Simulation summary

Q: What does PBE give for AlRu3Sc4 in Im-3m?
A: The DOS within ~0.4 eV of EF is 0.656 states/eV per atom, the Hill-averaged shear modulus GH is 56.77 GPa, the E_VRH is 148.2 GPa, the mixing enthalpy with respect to Pm-3m ScRu and Pm-3m ScAl is -20.45 meV per atom, the polycrystalline Poisson's ratio ν (Hill average) is 0.305 and the polycrystalline longitudinal elastic wave velocity vl is 5.731 km s⁻¹.

Task: estimate the PBEsol result for the (101) surface plane of L10-ordered GaMn (8.7 Å thick).
Answer: DOS within ~0.2 eV of EF 0.647 states/eV per atom, spin polarization P close to the Fermi level -28.43 % and largest local magnetic moment (spin contribution) 3.184 μB

Task: estimate the PBE+D3(BJ) result for the (11-20) surface of Cd2SSe in P3m1 (4.3 Å film).
Answer: valence band maximum below the vacuum level 6.11 eV

Q: What does AM05 give for the (100) surface plane of ThCr2Si2-type BaP2Zn2 (4.0 Å thick)?
A: The valence band maximum below the vacuum level is 3.31 eV.
In experiments on BaP2Zn2 (I4/mmm), the ionisation energy is 4.9 eV (powder, photoelectron yield spectroscopy).

Q: What does HSE06 give for GeSb2Se2Te2 in R3m?
A: The calculated bandgap is 0.18 eV.

Task: estimate the AM05 result for the (001) surface plane of B20 manganese monosilicide in P213 (4.5 Å thick).
Answer: DOS within ~0.2 eV of EF 0.651 states/eV per atom, spin polarization P close to the Fermi level -28.91 % and largest local magnetic moment (spin contribution) 2.877 μB

Task: estimate the LDA result for the point defect Ge_Al (4-fold site) in Al2NP in R3m (1/14 substitution) (remark: doubtful: it includes the strain energy of another functional's geometry).
Answer: energy of substitution 1.46 eV

Task: estimate the MACE-MPA-0 (machine-learned potential) result for AgAuO12Ti4Y2 in Pm.
Answer: polycrystalline transverse sound velocity 2.291 km s⁻¹ and θD from elastic constants 334.8 K

Q: What does PBEsol give for F4MgNi in Cmmm?
A: The largest local magnetic moment (spin contribution) is 1.686 μB.

Q: What does PBEsol give for the (11-20) surface of InAuSb2 in R3m (9.0 Å film)?
A: The DOS within ~0.2 eV of EF is 0.562 states/eV per atom.

Q: What does PBEsol+D3 give for the (11-20) surface plane of hexagonal lanthanum oxysulfide (8.0 Å thick) (remark: doubtful: it includes the strain energy of another functional's geometry)?
A: The γ_surf is 1.26 J/m^2.

Q: What does LDA give for the point defect S_Sn[0] (site 3 of 4) in ordered SnS0.25Se1.75 in Pm (periodic cell with 24 atoms)?
A: The calculated max. energy gap near EF is 0.418 eV and the calculated energy gap between occupied and unoccupied states is 0.418 eV.

Task: estimate the PBEsol result for Al2C3N3Ti8 in P3m1 (remark: doubtful: it includes the strain energy of another functional's geometry).
Answer: enthalpy of formation -1.24 eV atom⁻¹

Q: What does PBE give for Hf4O12SnZr in I222?
A: The electron effective mass is 0.86 mₑ.

Q: What does PBE give for the point defect Ti_Zr[0] in H3Ti2Zr in Ama2 (periodic cell with 24 atoms)?
A: The DOS within ~0.4 eV of EF is 0.665 states/eV per atom.

Q: What does PBEsol give for a neutral Au-on-Sn antisite in AuCdSn2 in P-3m1 (36-atom cell)?
A: The DOS within ~0.4 eV of EF is 0.368 states/eV per atom.

Q: What does r²SCAN give for the point defect Nb_Zr (site 2 of 4) in ordered Hf0.125Zr0.875N in C2/m (1/14 substitution)?
A: The energy of substitution is 1.53 eV.

Q: What does TPSS give for fcc cobalt?
A: The mean atomic volume is 10.6 A^3/atom.
Experimentally, it has a volume of 11.13 Å³/atom (291 K, diffraction).

Task: estimate the PBE+D3 result for the (11-20) surface plane of AsCd2Cl in P3m1 (8.8 Å thick).
Answer: calculated minimum direct energy gap 0.726 eV

Task: estimate the PBE result for the (0001) surface plane of hcp copper (10.3 Å thick).
Answer: DOS within ~0.2 eV of EF 0.356 states/eV per atom

Task: estimate the r²SCAN result for a neutral Na interstitial in KNaLi6Pb2O8 in P1 (36-atom cell).
Answer: calculated max. energy gap near EF 2.021 eV and calculated energy gap between occupied and unoccupied states 0.000 eV

Task: estimate the PBE result for zinc-blende GaAs in F-43m.
Answer: lattice constant a 5.767 angstrom, ρ 5.010 g/cm3, nearest-neighbor distance averaged over all atoms 2.497 angstrom and Ga–neighbour distance averaged over the 4 closest atoms 2.497 angstrom
As measured, it has a = 5.653 Å (zincblende, 300 K) and a density of 5.32 g/cm³ (cubic, 298 K).

Task: estimate the LDA result for the point defect Cu_i[0] in S2TlY in R-3m (28-atom simulation cell, with respect to the elemental phases) (remark: doubtful: it includes the strain energy of another functional's geometry).
Answer: formation energy 1.20 eV

Q: What does PBE give for Sn substituting for Nb in rock-salt NbC in Fm-3m (12.5% Sn)?
A: The lattice constant a is 4.517 angstrom, the average of the 6 shortest interatomic distances from the doping site is 2.279 angstrom and the relative change in volume per atom is 2.290 %.